Computed values

Compound, Space group, System, Method, Remark, Work function [eV], experiment
HfSTe, -, two-dimensional (2D) nanosheet, DFT-PBE, doubtful, 4.74, -
full-Heusler NbFe2Al(110), "Fm-3m, no. 225", d_slab = 4.2 Å, DFT-PBE, doubtful, 4.43, -
hcp Pd, P63/mmc, "(0001) surface, 6.8 Å film", DFT (LDA), -, 5.78, Pd (Fm-3m): work function 5.12 eV (given as minus the chemical potential of the bulk metal)
bcc Fe(001), "Im-3m, no. 229", d_slab = 21.2 Å, DFT-PBE, -, 3.88, work function 4.67 eV ((001) face)